In the lab, K4Nb2S11 (Pca21) shows a = 13.107, b = 7.471, c = 17.966 Å (293 K, diffraction, on the paper's own axes). With BLYP, we obtain for K4Nb2S11 (Pca21) a cell parameter a of 13.912 Å, a length of lattice vector b of 7.712 Å and a c lattice constant of 19.057 Å. When CuH (P63mc) is measured, a = 2.9, c = 4.62 Å (wurtzite (B4)). Calculations on wurtzite CuH with r2SCAN+rVV10 yield a cell parameter a of 2.819 Å and a c lattice constant of 4.521 Å. Experimentally, AgGaSe2 (I-42d) has a = 5.98 Å (chalcopyrite, 300 K). Calculations on chalcopyrite AgGaSe2 with AM05 yield a cell parameter a of 5.937 Å and a c lattice constant of 11.145 Å. In the lab, BaRuO3 (R-3m) shows a = 5.75, c = 21.6 Å (9R, ceramic). With r2SCAN+D3, we obtain for 9R-BaRuO3 (#166) a cell parameter a of 5.747 Å and a c lattice constant of 21.490 Å. Measurements on Os (P63/mmc) find a = 2.735, c = 4.318 Å (hcp). With HSE06+D3, we obtain for hexagonal Os (#194) a cell parameter a of 2.705 Å and a c lattice constant of 4.254 Å. Experiment gives NaBiO3 (R-3) a = 5.567, c = 15.989 Å (ilmenite, powder neutron diffraction). With DFT-LDA, we obtain for ilmenite NaBiO3 a cell parameter a of 5.541 Å and a c lattice constant of 15.519 Å. In experiments on Zr5Pb3 (P63/mcm), a = 8.53 Å (Mn5Si3 type). With GGA-PBEsol, we obtain for hexagonal Zr5Pb3 (#193) a cell parameter a of 8.548 Å and a c lattice constant of 5.795 Å. Experiment gives YNiSb (F-43m) a = 6.312 Å (diffraction). Calculations on cubic YNiSb (#216) with r2SCAN0 yield a cell parameter a of 6.303 Å. When LiGaSe2 (Pna21) is measured, a = 6.832, b = 8.237, c = 6.535 Å (diffraction, on the paper's own axes). With vdW-DF2, we obtain for orthorhombic LiGaSe2 (#33) a cell parameter a of 7.122 Å, a length of lattice vector b of 8.423 Å and a c lattice constant of 6.810 Å. With rVV10, we obtain for monoclinic Na2In2GeSe6 (#9) a cell parameter a of 12.917 Å, a length of lattice vector b of 8.150 Å, a c lattice constant of 13.045 Å and a β angle of 109.37 deg. Measurements on BiVO4 (I41/a) find a = 5.147, c = 11.722 Å (tetragonal scheelite type). With HSEsol, we obtain for tetragonal scheelite BiVO4 a cell parameter a of 5.071 Å and a c lattice constant of 11.500 Å. As measured, Bi4GeTe7 (P-3m1) has a = 4.36, c = 23.92 Å (powder XRD). With r2SCAN0, we obtain for trigonal Bi4GeTe7 (#164) a cell parameter a of 4.354 Å and a c lattice constant of 25.148 Å. In the lab, Dy2O3 (Ia-3) shows a = 10.665 Å (cubic C-type (bixbyite)). Calculations on cubic Dy2O3 (#206) with revPBE+D3 yield a cell parameter a of 10.611 Å. Experimentally, Ba2InSbSe5 (Cmc21) has a = 4.305, b = 18.968, c = 13.034 Å (153 K, X-ray diffraction, on the paper's own axes). Calculations on Ba2InSbSe5 (Cmc21) with HSEsol yield a cell parameter a of 4.261 Å, a length of lattice vector b of 18.927 Å and a c lattice constant of 13.061 Å. Measurements on La4FeSb2S10 (Pbcm) find a = 15.066, b = 7.59, c = 13.341 Å (293 K, diffraction, on the paper's own axes). Calculations on orthorhombic La4FeSb2S10 (#57) with r2SCAN+D4 yield a cell parameter a of 15.055 Å, a length of lattice vector b of 7.643 Å and a c lattice constant of 13.296 Å. As measured, TiCo (Pm-3m) has a = 2.994 Å (bcc, 298 K). With LAK, we obtain for CsCl-type TiCo a cell parameter a of 3.050 Å. When Mn7SiO12 (I41/acd) is measured, a = 9.432, c = 18.703 Å (braunite, single crystal, X-ray diffraction). With rev-vdW-DF2, we obtain for tetragonal Mn7SiO12 (#142) a cell parameter a of 9.465 Å and a c lattice constant of 18.621 Å. Measurements on K2O (Fm-3m) find a = 6.44 Å (fluorite, X-ray diffraction). Calculations on antifluorite K2O with r2SCAN meta-GGA yield a cell parameter a of 6.363 Å. When SnSe (Pnma) is measured, a = 11.507, b = 4.155, c = 4.447 Å (orthorhombic GeSe-type, Pnma setting, powder diffraction, on the paper's own axes). Calculations on α-SnSe (Pnma) with MS2 yield a cell parameter a of 11.587 Å, a length of lattice vector b of 4.206 Å and a c lattice constant of 4.413 Å. When Bi2Ge3O9 (P63/m) is measured, a = 7.006, c = 9.786 Å (diffraction). With rVV10, we obtain for hexagonal Bi2Ge3O9 (#176) a cell parameter a of 7.037 Å and a c lattice constant of 10.073 Å. As measured, MoO3 (Pnma) has a = 3.958, b = 13.864, c = 3.698 Å (orthorhombic layered alpha, powder XRD, on the paper's own axes). With rVV10, we obtain for orthorhombic MoO3 a cell parameter a of 14.105 Å, a length of lattice vector b of 3.722 Å and a c lattice constant of 3.940 Å. Experiment gives K2Se (Fm-3m) a = 7.676 Å (antifluorite). Calculations on antifluorite K2Se with r2SCAN+D4 yield a cell parameter a of 7.657 Å. Measurements on LiI (Fm-3m) find a = 6 Å (rock salt, X-ray diffraction). Calculations on rock-salt LiI with B3LYP yield a cell parameter a of 6.124 Å. Experiment gives Ca2Ge (Pnma) a = 7.734, b = 4.834, c = 9.069 Å (diffraction, on the paper's own axes). Calculations on orthorhombic Ca2Ge with HSE06+D3 yield a cell parameter a of 7.432 Å, a length of lattice vector b of 4.774 Å and a c lattice constant of 8.888 Å.